First-principles data

- Mg4LaAl3 (space group P4/mmm): hybrid DFT (HSE06) formation enthalpy -0.16 eV/atom
- Fe-Co-Pt-Ni compound Fe4Co4PtNi (space group Amm2): DFT (PBEsol) maximum atom-resolved spin moment 2.637 Bohr magnetons
- V-Pt compound VPt4 (space group C2/m): PBEsol+DMFT calculated bandgap 0.00 eV
- Mo2TaS2Se4 (space group P3m1): HSE06+D3(BJ) DOS within ~0.2 eV of EF 0.206 states/eV per atom
- Zr2Pd2InAs (zirconium palladium indium arsenide) (space group I-42d): PET-OMAD-S (machine-learned potential) mean atomic volume 19.9 Å^3/atom
- Cu2SnTe3 (space group Imm2): PET-OMat-S (machine-learned potential) mean atomic volume 29.4 Å^3/atom
- ZrRuSi (zirconium ruthenium silicide) (space group P-62m), +3% uniaxial strain along [11-20]: DFT (PBEsol) (remark: doubtful: the k-mesh, or the interpolation on it, may be too coarse) 589 nm reflectivity 54.64 %, real part of the complex refractive index at 589 nm 4.158, imaginary refractive index (589 nm) 3.172
- BeHg2Te3 (beryllium mercury telluride) (space group Cmc21): mBJ average electron effective mass 0.11 m0
- Hg3SeTe2 (space group Cc): PET-MAD-S 1.6+D3(BJ) (machine-learned potential) mean atomic volume 32.9 Å^3/atom
- CsBaP (cesium barium phosphide) (space group P4/nmm): DFT (PBEsol) (remark: without LO-TO splitting) highest Γ-point phonon frequency 200 cm^-1
- LaLuN2 (space group P4/mmm): DFT (r2SCAN) DOS within ~0.2 eV of EF 0.039 states/eV per atom, Hill-averaged shear modulus GH 98.09 GPa, E_Hill 241.6 GPa, elastic stiffness c11 273.3 GPa, elastic stiffness c12 83.59 GPa, elastic stiffness c13 88.54 GPa
- Mo-Pt-Cu compound MoPt2Cu (space group I4/mmm): vdW-DF-C09 (remark: doubtful: it includes the strain energy of another functional's geometry) formation enthalpy -0.17 eV/atom
- PtCd8 (space group I4/mmm): PET-OMAD-S (machine-learned potential) (remark: doubtful: the cell is unstable against strain in DFT) K0 83 GPa
- Co2ScO6 (cobalt scandium oxide) (space group P-31m): DFT (r2SCAN) DOS within ~0.2 eV of EF 0.494 states/eV per atom, spin polarisation near the Fermi level -100 %, maximum atom-resolved spin moment 0.791 Bohr magnetons
- FeCo4Ga5 (space group P4/mmm): DFT (r2SCAN) (remark: doubtful) formation enthalpy -0.17 eV/atom
- Rh-Co-Pt compound Rh21CoPt2 (space group Immm): DFT (r2SCAN) mean atomic volume 13.8 Å^3/atom
- Li2MnCl4 (lithium manganese chloride) (space group I-4): TASK maximum atom-resolved spin moment 4.519 Bohr magnetons
- Zn5MgSTe3Se2 (space group Pm): GLLB-SC average electron effective mass 0.14 m0
- Fe-Cu compound FeCu (space group P4/mmm): MACE-MPA-0 (machine-learned potential) elastic stiffness c44 97.54 GPa, polycrystalline Poisson's ratio ν (Hill average) 0.339, isotropic aggregate VP 5.162 km/s, isotropic aggregate VS 2.550 km/s, ΘD (elastic) 372.6 K
- Ba2BiCl (barium bismuth chloride) (space group R-3m): evGW0@r²SCAN calculated bandgap 1.75 eV
- AgNa2VSe4 (silver sodium vanadium selenide) (space group I-42m): DFT-LDA (remark: doubtful: it includes the strain energy of another functional's geometry) formation enthalpy -0.56 eV/atom
- Ru2Si (ruthenium silicide) (space group P63/mmc): DFT (r2SCAN) density ρ 9.677 g/cc, average nearest-neighbor distance ⟨dNN⟩ 2.480 Å, cell parameter a 4.153 Å, c 5.290 Å, first-shell ⟨d⟩ at the Ru site 2.667 Å; vs experiment: Ru2Si (orthorhombic, Pnma): density = 9.75 g/cm³
- alpha-Li3N: DFT (r2SCAN) mean atomic volume 10.9 Å^3/atom; vs experiment: volume = 11.36 Å³/atom (diffraction)
- V-Fe-Ir-Ni compound VFeIrNi (space group Pmmm), +1% biaxial strain in the (001) plane: DFT (PBEsol) (remark: doubtful) mean atomic volume 12.1 Å^3/atom